DFT results

Si3Ge3P8 (space group #6) | MACE-MPA-0 (machine-learned potential) (remark: without LO-TO splitting) | highest Γ-point phonon frequency 483 cm⁻¹
PdN6H12O4 (space group C2/m) | rev-vdW-DF2 (remark: doubtful: the cells may be in different spin or electronic states, so their differences needn't come from the stated change) | density of states N(E) averaged over approximately EF ± 0.4 eV 0.248 states/eV per atom
PdCrO2 (space group #12), +1.5% strain applied along the [010] axis | LDA | length of lattice vector a 4.715 Å | cell parameter along the b axis 2.932 Å | length of lattice vector c 6.203 Å | crystal density 7.588 g cm⁻³ | ⟨dNN⟩ 1.941 Å | d_min(Cr–first shell) 1.928 Å
TaVSe5 (space group #6) | PBEsol | volume 28 A^3/atom
Ga3AlN3P (space group #156) | PET-MAD-S 1.6 (machine-learned potential) | bulk modulus 143 GPa
FeB2 (space group Pnma), +2% biaxial strain in the (010) plane | PBEsol | lowest optical-branch frequency at the BZ center (negative for an imaginary mode) 245.6 cm⁻¹
Mg3Cd3Zn2O8 (space group Pmm2) | r2SCAN | harmonic mean of the directional hole effective masses 2.139 m_0
BiNbSe4 (space group #187) | WC | density of states N(E) averaged over approximately EF ± 0.2 eV 0.823 states/eV per atom
TaNbRu6 (space group #123), shear strain of +2.4% between the [001] and [110] directions | r2SCAN | computed electronic band gap 0.0 eV
lutetium phosphate (LuPO4) (space group #181) | MACE-MPA-0 (machine-learned potential) | relative energy vs. the P6222 polymorph 0.00 meV/atom
In2PSb (space group #123) | PET-MAD-S 1.6 (machine-learned potential) | ΔEf 0.0 eV atom⁻¹
H2ZnSO5 (space group #2), -3.6% equibiaxial strain in (100), other strain components zero | PBEsol | effective mass of electrons 0.49 m_0
CsNS (space group #38) | r2SCAN | volume 26 A^3/atom
Hf3Se5Te, 2D sheet, +1.6% uniaxial strain along the shortest lattice vector, other dimensions fixed | PBE | ⟨dNN⟩ 2.708 Å | z_max − z_min of the atomic positions 3.385 Å | d_min(Se–first shell) 2.681 Å | longest Se–X distance (X = first-shell neighbor) 2.700 Å
vacancy-ordered double perovskite Cs2PdI6, in the unit cell of Rb2PdI6 | PBEsol (remark: doubtful) | elastic tensor component C11 16.91 GPa | elastic tensor component C12 16.96 GPa | elastic tensor component C44 10.54 GPa | GH 3.40 GPa | E_VRH 9.57 GPa | ν_VRH 0.406
Li6CdIn5 (space group P3m1), -2.4% biaxial strain in the (0001) plane | rSCAN (remark: doubtful) | density of states N(E) averaged over approximately EF ± 0.4 eV 0.127 states/eV per atom
Pt2ZnSe3 (space group #164) | PET-OMat-S (machine-learned potential) | bulk modulus 65 GPa
Pb3Ti2ZrO9 (space group P4/mmm) | PBEsol | crystal density 8.219 g cm⁻³ | ⟨dNN⟩ 2.128 Å | length of lattice vector a 4.017 Å | length of lattice vector c 11.93 Å | avg. NN distance at the Zr site (6 neighbors) 2.046 Å
Ti3NbNi2Al6 (space group #10) | PET-OMat-S (machine-learned potential) | ΔEf -0.4 eV atom⁻¹
CoNiSi4 (space group P4/mmm), at 1.5 GPa | GFN1-xTB (tight binding) | volume 14 A^3/atom
Hf2VCN2 (space group #44), -1.5% isotropic strain within the (010) plane | PET-OMAD-S (machine-learned potential) (remark: not the ground state) | E(ε) − E(0) 9.328 meV/atom | average in-plane stress (σxx + σyy)/2 (tensile > 0) -9.726 GPa
PbSi7C8 (space group P3m1) | GFN1-xTB (tight binding) | effective mass of electrons 0.60 m_0
Ga3AlN4 (space group R-3m), +1.5% biaxial strain in the (0001) plane | PET-OMat-S (machine-learned potential) | E(ε) − E(0) 7.082 meV/atom | average in-plane stress (σxx + σyy)/2 (tensile > 0) 7.846 GPa
Zn2CrGaO5 (space group #194) | PBE+U | length of lattice vector a 3.239 Å | length of lattice vector c 22.59 Å
VSn3S7Se (space group #156) | PBE+D3(BJ) | ΔEf -0.6 eV atom⁻¹
Sc3InN4 (space group #139), +2% isotropic strain within the (001) plane | PBEsol | length of lattice vector a 4.601 Å | length of lattice vector c 8.941 Å | crystal density 5.364 g cm⁻³ | ⟨dNN⟩ 2.214 Å | d_min(N–first shell) 2.158 Å | longest N–X distance (X = first-shell neighbor) 2.312 Å
Ba2ZrTiO6 (space group #225), at p = 20 GPa | revPBE | computed electronic band gap 2.6 eV [expt.: Ba2ZrTiO6 (alloy, Pm-3m) at ambient pressure: band gap = 3.3 eV (diffuse reflectance)]
B2NP (space group #115) | r2SCAN | harmonic mean of the directional hole effective masses 0.277 m_0
In2GaAlP4 (space group #160), -1.2% strain applied along the [11-20] axis | PBE | effective mass of electrons 0.10 m_0
double perovskite Ba2CoMoO6 | HSE06 | largest local spin magnetic moment μ_spin 2.735 Bohr magnetons [expt.: ordered moment = 2 μB (for Co, 4 K, neutron diffraction)]
Mg3FeB8 (space group Cmmm) | r2SCAN | computed electronic band gap 0.0 eV
ZrWC2 (space group #187), +2% isotropic strain within the (0001) plane | revPBE | density of states N(E) averaged over approximately EF ± 0.2 eV 0.663 states/eV per atom | average Fermi velocity 2.849 10⁵ m/s | E(ε) − E(0) 15.85 meV/atom | average in-plane stress (σxx + σyy)/2 (tensile > 0) 10.55 GPa